Calculated properties

[rev-vdW-DF2] ordered SnS0.5Se0.5Te (#156): volume = 28.5 Å³/atom
[MACE-MPA-0 (machine-learned potential)] ordered ZnGa1.5Al0.5O4 (#166), (0001)-plane biaxial strain: +0.75%: volume = 10.7 Å³/atom
[LDA] TaNbW2Se8 (Cmmm): volume = 21.6 Å³/atom
[CHGNet 0.3.0 (machine-learned potential)] 2H-SiC (P63mc), +0.75% biaxial strain in the (0001) plane: volume = 10.6 Å³/atom; vs measured: unstrained SiC (P63mc): volume = 10.34 Å³/atom (diffraction)